With DFT (PBE), we obtain for B1 magnesium selenide an electron band mass of 0.29 m_0.
With DFT (r2SCAN), we obtain for a sheet of AsNbSe4 (on the lattice of AsNbS4) a density of states within about 0.2 eV of the Fermi energy of 0.248 states/eV per atom.
With vdW-DF-C09, we obtain for RhPt2Te6 (C2/m) a ΔE_f of -0.28 eV/atom.
With MACE-MPA-0 (machine-learned potential), we obtain for In2Ga3AlN6 (Cm) (-1.5% biaxial strain in the (100) plane) a cell volume per atom of 12.5 Å³/atom.
Calculations on TiWAl4 (Amm2) with DFT (r2SCAN) yield a ΔE_f of -0.24 eV/atom.
With DFT (r2SCAN), we obtain for Si5C3 (Cm) (sheared by +2.25% between the [001] and [010] axes) a mean distance to the closest neighbouring atom of 1.944 Å, a minimum first-shell coordination distance d_min of Si of 1.871 Å and a longest Si–neighbour distance in the first coordination sphere of 2.252 Å.
Calculations on CdFeO2 (P4/mmm) with DFT (LDA) yield a magnetic moment per atom of 0.79 Bohr magnetons per atom.
With WC, we obtain for ScGaIn2N4 (P-42m) a theoretical minimum direct band gap of 1.280 eV.
With PET-OMAD-S (machine-learned potential), we obtain for Cu6SbAsS8 (Pm) an arithmetic mean of the Voigt and Reuss shear moduli of 26.54 GPa and a Young's modulus (Voigt–Reuss–Hill average) of 71.63 GPa.
Calculations on EuCaMn4P4 (P2/m) (+1.6% biaxial strain in the (001) plane) with DFT (PBE) yield a maximum local spin moment of 6.416 Bohr magnetons, a strain energy per atom of 4.931 meV/atom and an average in-plane normal stress (+ tensile, − compressive) of 2.961 GPa.
With rev-vdW-DF2, we obtain for PbHgS2 (P-6m2) a cell volume per atom of 32.5 Å³/atom.
With MS2, we obtain for a sheet of VAsBr (remark: doubtful) an IP of 4.25 eV.
With DFT (PBEsol), we obtain for an ultrathin sheet of Ge2SbScSe5 (in-plane ε_xx = ε_yy = -2%) a theoretical minimum direct band gap of 0.725 eV.
With GFN1-xTB (tight binding), we obtain for ordered Ge0.5625Si0.4375 (Pm) (+1.2% equibiaxial strain in (100)) a cell volume per atom of 23.6 Å³/atom.
With DFT (PBE), we obtain for 4H-silicon carbide (initially P63mc) a cell volume per atom of 10.5 Å³/atom. When SiC (R3m) is measured, the volume is 10.33 Å³/atom (diffraction).
Calculations on CuSn2CdO4 (Pm) with MACE-MPA-0 (machine-learned potential) (remark: without LO-TO splitting) yield a maximum zone-center phonon frequency (no LO-TO splitting) of 490 cm⁻¹.
With DFT (r2SCAN), we obtain for Cd7Si (P4/mmm) a crystallographic density D_x of 7.962 g/cm^3, a mean distance to the closest neighbouring atom of 3.087 Å, a cell parameter a of 4.389 Å, a cell parameter along the c axis of 8.823 Å and a mean bond length between the Si site and its 12 nearest neighbours of 3.089 Å.
With PET-OMat-S (machine-learned potential), we obtain for ordered MgBeTe0.5Se1.5 (R3m) an elastic stiffness c44 of 17.89 GPa, a Poisson's ratio (Voigt–Reuss–Hill average) of 0.302, a polycrystalline longitudinal sound velocity of 4.549 km/s, a polycrystalline shear wave velocity of 2.425 km/s and a Debye temperature from elastic constants of 281.5 K.
Calculations on Hf3Ti2N5 (Immm) with DFT (PBE) yield a density of states within about 0.2 eV of the Fermi energy of 0.339 states/eV per atom.
Calculations on CoNi2Si6 (P-3m1) (+1% equibiaxial strain in (0001)) with DFT (PBE) yield a density of states within about 0.2 eV of the Fermi energy of 0.208 states/eV per atom, a strain energy per atom of 2.751 meV/atom and an average in-plane normal stress (+ tensile, − compressive) of 3.305 GPa.
With DFT (PBE), we obtain for Pb7SnS4Se4 (Cmmm) (remark: doubtful: it includes the strain energy of another functional's geometry) a ΔE_f of -0.51 eV/atom.
Calculations on NbMo3S7Se (Pm) (+3% biaxial strain in the (001) plane) with r2SCAN+D3(BJ) yield a density of states within about 0.4 eV of the Fermi energy of 0.263 states/eV per atom, a strain energy per atom of 25.92 meV/atom and an average in-plane normal stress (+ tensile, − compressive) of 7.341 GPa.
Calculations on RuNb3O8 (R-3) with SevenNet-0 (machine-learned potential) yield a minimum optical phonon frequency ω_min at the Γ point (imaginary modes negative) of -92.75 cm⁻¹.
With DFT (PBEsol), we obtain for WSiC2 (P3m1) a density of states within about 0.2 eV of the Fermi energy of 0.388 states/eV per atom, an arithmetic mean of the Voigt and Reuss shear moduli of 79.44 GPa, a Young's modulus (Voigt–Reuss–Hill average) of 215.0 GPa, an elastic stiffness c11 of 400.0 GPa, an elastic stiffness c12 of 147.2 GPa and an elastic stiffness c13 of 147.8 GPa.
With DFT (PBE), we obtain for BAlSb2 (R3m) (+1% equibiaxial strain in (0001)) a (0001) out-of-plane strain of -0.396 %.
Calculations on CrB-type calcium monosilicide (at a pressure of 2 GPa) with DFT (r2SCAN) (remark: doubtful) yield a mean carrier speed at the Fermi energy of 3.682 10⁵ m/s.
Calculations on ordered AlP0.5As0.5 (P-4m2) (sheared by +1.5% between the [001] and [110] axes) with revPBE+D3 yield a theoretical minimum direct band gap of 1.515 eV.
With PBE+D3(BJ), we obtain for 1T-hafnium disulfide a cell parameter a of 3.605 Å, a cell parameter along the c axis of 5.746 Å, a crystallographic density D_x of 6.229 g/cm^3, a mean distance to the closest neighbouring atom of 2.541 Å, a minimum first-shell coordination distance d_min of S of 2.541 Å and a longest S–neighbour distance in the first coordination sphere of 2.541 Å. In the lab, it shows a = 3.635 Å (CdI2 type) and a density of 6.03 g/cm³ (hexagonal, theoretical density).
With DFT (r2SCAN), we obtain for ordered BaZr0.5Ti0.5O3 (P4/mmm) a cell volume per atom of 13.9 Å³/atom.
Calculations on CuInSn (P3m1) with SevenNet-l3i5 (machine-learned potential) (remark: without LO-TO splitting) yield a maximum zone-center phonon frequency (no LO-TO splitting) of 162 cm⁻¹.
With DFT (PBEsol), we obtain for Cs2NaBr3 (P-3m1) an elastic stiffness c33 of 24.10 GPa and an elastic stiffness c44 of 11.00 GPa.
Calculations on TiSi5N8 (F-43m) with GFN1-xTB (tight binding) (remark: doubtful) yield a harmonic average of the effective mass of holes over crystal directions of 6.364 m_0.